* Mg₂Al₃GaO₈ [Cm]: DFT (r2SCAN) calculated band gap Eg 4.8 eV
* Cs₄ZnCd₃As₄ [I4̄2m]: hybrid DFT (HSE06) calculated band gap Eg 0.7 eV
* HoFe3B2 [P6/mmm]: hybrid DFT (HSE06) calculated band gap Eg 0.0 eV
* Ti₂FeIn, (110) thin film, thickness t ≈ 8 Å (ordered-cell indices), Cd substitution at the outermost In sites: DFT (r2SCAN) calculated band gap Eg 0.0 eV
* IrPt₈ [I4/mmm]: r2SCAN+SOC calculated band gap Eg 0.0 eV
* Sb₂S₂Te [R3m], two-dimensional crystal, N = 2 layers: r2SCAN+D3(BJ) calculated band gap Eg 0.4 eV
* Rb2CdSbH [P21/m], (010) surface, 9.4 Å film: HISS+SOC calculated band gap Eg 1.8 eV
* RbLi₂BiCl₆ [R3̄], (112̄0)-oriented surface, 9.9 Å thick film: BLYP+D3(BJ) (remark: doubtful: the cell's symmetry or starting geometry may have kept it from a lower structure) calculated band gap Eg 3.1 eV
* YAu2 [I4/mmm]: DFT (LDA) calculated band gap Eg 0.0 eV
* ScHfP₂ [I4₁/amd], (110)-oriented surface, 9.2 Å thick film: hybrid DFT (HSE06) calculated band gap Eg 0.0 eV
* UCu₂Ge₂ [I4/mmm], (100)-oriented surface, 4.0 Å thick film: HSE12 calculated band gap Eg 0.0 eV; vs measured: bulk UCu2Ge2 (ThCr2Si2 type, I4/mmm): band gap 0 eV (a metal, no gap)
* IrPt [P4/nmm], (100) surface, 8.2 Å film: HISS+SOC calculated band gap Eg 0.0 eV
* CaLa₄Zn₅ [P4/mmm], (110)-oriented surface, 10.4 Å thick film: BLYP calculated band gap Eg 0.0 eV
* Y₃Rh₂NiIn₃ [P6̄2m], (101̄0)-oriented surface, 12.8 Å thick film: HISS calculated band gap Eg 0.0 eV
* SrO₃ [Aea2]: hybrid DFT (HSE06) calculated band gap Eg 4.5 eV
* Cs₂AsF₅ [I4mm]: hybrid DFT (HSE06) calculated band gap Eg 6.2 eV
* BaVAsO₆ [P312], (112̄0)-oriented surface, 10.0 Å thick film: DFT (PBEsol) calculated band gap Eg 2.3 eV
* Nb₁₂CuPb₃ [Fm3̄]: HSEsol calculated band gap Eg 0.0 eV
* Ca2AgIn [Pmma], (110) surface, 9.1 Å film: hybrid DFT (HSE06) calculated band gap Eg 0.0 eV
* 1T'-WTe₂ [P2₁/m], two-dimensional crystal, N = 2 layers: r2SCAN+D3(BJ) calculated band gap Eg 0.0 eV; vs measured: WTe2 (1T' monolayer, Pmn21): band gap 0.06 eV (monolayer, film, doped, ARPES)
* BaCaMgMoO₆ [F4̄3m]: r2SCANh calculated band gap Eg 3.3 eV
* RbScTe₂ [P6₃/mmc], (112̄0)-oriented surface, 8.5 Å thick film: HISS+SOC calculated band gap Eg 2.4 eV
* TiNi₂Si₆ [P3̄m1], (101̄0)-oriented surface, 6.4 Å thick film: HSEsol calculated band gap Eg 0.0 eV
* CdIn₄P₄Se [R3m], (112̄0)-oriented surface, 4.2 Å thick film: HSE12 calculated band gap Eg 2.7 eV
* Ag₂ZnSnS₄ [Pmc2₁]: hybrid DFT (HSE06) calculated band gap Eg 1.2 eV
* YFe4As2 [P42/mnm], (100) surface, 10.7 Å film: hybrid DFT (HSE06) calculated band gap Eg 0.0 eV
* TaPt₂ [Pnma], (001)-oriented surface, 12.8 Å thick film: r2SCAN+D3(BJ) calculated band gap Eg 0.0 eV
* Hf₂PtGe₂ [C2/m], (010)-oriented surface, 4.0 Å thick film: DFT (PBEsol) calculated band gap Eg 0.0 eV
* La2Fe2CSi2 [C2/m]: hybrid DFT (HSE06) calculated band gap Eg 0.0 eV
* AgAuHg₂S₂ [P1̄]: mBJ calculated band gap Eg 1.4 eV
* Sc5GaN6 [C2/m], (010) surface, 9.4 Å film: hybrid DFT (HSE06) calculated band gap Eg 2.1 eV
* Ag₅Ga₄ [I4/mmm], (110)-oriented surface, 14.0 Å thick film: hybrid DFT (HSE06) calculated band gap Eg 0.0 eV